First-principles data

According to DFT (PBE), orthorhombic Ba4SrZr5O15 in Cmmm has a lattice constant a of 5.965 Å, a lattice constant b of 29.80 Å, a lattice constant c of 4.216 Å, a density of 5.907 g/cm³ and a mean distance to the nearest neighbour of 2.276 Å.

At the DFT (PBEsol) level, anatase TiO2 in I41/amd (-2% biaxial strain in the (001) plane) shows a lattice constant a of 3.698 Å, a lattice constant c of 9.882 Å, a density of 3.926 g/cm³, a mean distance to the nearest neighbour of 1.906 Å, a shortest distance from O to its first shell of neighbours of 1.906 Å and a longest distance from O to its first shell of neighbours of 2.009 Å. In experiments on unstrained TiO2 (anatase, I41/amd), a = 3.78, c = 9.51 Å (300 K) and the density is 3.9 g/cm³ (specific gravity).

At the DFT (PBE) level, monoclinic W3Mo in P2/m shows a lattice constant a of 2.747 Å, a lattice constant b of 4.500 Å, a lattice constant c of 5.266 Å, a density of 16.77 g/cm³, a mean distance to the nearest neighbour of 2.747 Å and a β of the conventional cell of 99.95 °.

According to DFT (PBE), Cu2O in Pn-3m has a lattice constant a of 4.294 Å, a density of 6.004 g/cm³ and a mean distance to the nearest neighbour of 1.859 Å. Measurements on Cu2O (Pn-3m) find a = 4.26 Å (cubic) and a density of 5.9 g/cm³ (cuprite).